Within HSE06+D3(BJ), S4Se4TaV3 in P3m1, trigonal is found to have a D(E) averaged from about 0.4 eV below to about 0.4 eV above EF of 0.159 states/eV per atom, a spin polarisation near the Fermi level of 31.40 % and a largest atomic spin magnetic moment of 1.158 μ_B.
Within DFT-HSE06, Cd2Hg2Te7Zn3 in R3m, rhombohedral is found to have a calculated min. direct gap of 1.006 eV.
In5IrLa in P4/mmm, tetragonal was studied in SevenNet-l3i5 (machine-learned potential), where its E_form equals -0.4 eV atom⁻¹.
Within PET-MAD-S 1.6 (machine-learned potential), CGeNbTi in P63mc, hexagonal is found to have a volume per atom of 14 A^3/atom.
NbSn2Te6 in C2/m, monoclinic was studied in rev-vdW-DF2, where its softest optical mode frequency at q = 0 (negative if unstable) equals -49.58 cm⁻¹.
Within DFT-r2SCAN, HfTa2W3 in Cmm2, orthorhombic (constrained to the TiTa2W3 lattice) is found to have an electron-phonon mass enhancement parameter λ of 1.121 and a conduction-electron mean free path at room temperature of 4.313 nm.
Gd3Na2RbS6 in C2/m, monoclinic was studied in SevenNet-l3i5 (machine-learned potential), where its bulk modulus B0 equals 42 GPa.
Li2O2Sr in I41/amd, tetragonal was studied in DFT-PBEsol, where its volume per atom equals 13 A^3/atom.
Within HLE17, Ca2CdI6 in C2/m is found to have a harmonic average of the effective mass of holes over crystal directions of 0.963 m_e.
Within DFT-HSE06, CaHMgP in R-3m, rhombohedral (-1% (11-20) biaxial strain) is found to have a calculated min. direct gap of 3.121 eV, a strain energy per atom of 1.281 meV atom⁻¹ and a mean in-plane stress σ∥ (positive = tensile) of -1.123 GPa.
Within r²SCAN+rVV10, GeSSeSn in Pmn21, orthorhombic is found to have an E_form of -0.4 eV atom⁻¹.
Ba2NbO6Zr in Fm-3m, cubic was studied in DFT-PBEsol, where its bulk modulus B0 equals 174 GPa.
AsBa2KO5 in Immm, orthorhombic was studied in DFT-r2SCAN, where its calculated min. direct gap equals 2.936 eV.
Within DFT-HSE06, HfO8SiSn2 in Cmmm, orthorhombic (constrained to the Sn2GeSiO8 lattice) is found to have a calculated Eg of 4.9 eV.
Measurements on unstrained Li2O (Fm-3m) find a volume of 8.18 Å³/atom (diffraction). Li2O in Fm-3m, cubic (uniaxially strained by +1.5% along [111]) was studied in rigid-ion Morse (force field), where its volume per atom equals 8 A^3/atom.
hexagonal Si2Y (sheared by +1.2% between the [0001] and [1-100] axes) was studied in DFT-HSE06, where its D(E) averaged from about 0.2 eV below to about 0.2 eV above EF equals 0.579 states/eV per atom, its mean magnitude of the group velocity on the Fermi surface equals 6.771 10⁵ m/s, its strain energy per atom equals 0.331 meV atom⁻¹ and its shearing stress equals 0.513 GPa.
At2Ca3I4 in P-1, triclinic was studied in DFT (LDA) (remark: doubtful), where its average electron effective mass equals 0.61 m_e.
Ru2TaZr in Fm-3m, cubic was studied in DFT-HSE06 (remark: without LO-TO splitting), where its highest Γ-point phonon frequency equals 219 cm⁻¹.
Experiment gives unstrained BaCO3 (Pnma) a volume of 15.22 Å³/atom (diffraction). BaCO3 in R3m, rhombohedral (-1% (0001) biaxial strain) was studied in DFT-HSE06, where its volume per atom equals 15 A^3/atom.
CoNiCu10 in C2/m was studied in DFT-HSE06, where its E_form equals 0.0 eV atom⁻¹.
Within DFT-HSE06, Pt4Sb in I4/m, tetragonal is found to have a volume per atom of 16 A^3/atom.
Within SCAN+rVV10, MoS8WZn2 in P2, monoclinic is found to have a volume per atom of 20 A^3/atom.
NaScTe2 in R3m, rhombohedral was studied in SevenNet-0 (machine-learned potential), where its bulk modulus B0 equals 26 GPa.
Within DFT (LDA), TiWN in P31m (remark: doubtful: it includes the strain energy of another functional's geometry) is found to have an E_form of -1.1 eV atom⁻¹.
orthorhombic PW (under biaxial strain of +2% in the (010) plane, other dimensions fixed) was studied in DFT-HSE06, where its softest optical mode frequency at q = 0 (negative if unstable) equals 114.6 cm⁻¹.
Within MACE-MPA-0 (machine-learned potential), Al3CuGaInO8 in R3m, rhombohedral is found to have a bulk modulus B0 of 171 GPa.
Within PBEsol+SOC, ordered Ti0.5Hf0.5O2 in I41/a, tetragonal is found to have a volume per atom of 11 A^3/atom.
As7Ga2In5 in R3m, rhombohedral was studied in DFT-PBEsol, where its elastic modulus C44 equals 25.58 GPa, its Voigt-Reuss-Hill Poisson ratio ν_VRH equals 0.288, its Vickers hardness (empirical model) equals 4.335 GPa, its polycrystalline P-wave velocity equals 4.180 km/s, its transverse wave speed cT in a polycrystalline solid equals 2.282 km/s and its elastic Debye temperature θD equals 253.7 K.
Within optB88-vdW, TeTi3 in Cmcm, orthorhombic (remark: doubtful: it includes the strain energy of another functional's geometry) is found to have an E_form of -0.3 eV atom⁻¹.
CdSn4Te5 in I4/mmm, tetragonal was studied in PET-OMat-S (machine-learned potential), where its E_form equals -0.3 eV atom⁻¹.
Al6As4BSb3 in C2/m, monoclinic was studied in DFT-HSE06, where its volume per atom equals 20 A^3/atom.
In experiments on unstrained SrO2 (I4/mmm), the volume is 13.76 Å³/atom (diffraction). SrO2 in Cmcm (+2% biaxial strain in the (001) plane) was studied in r²SCAN+D3(BJ), where its volume per atom equals 18 A^3/atom.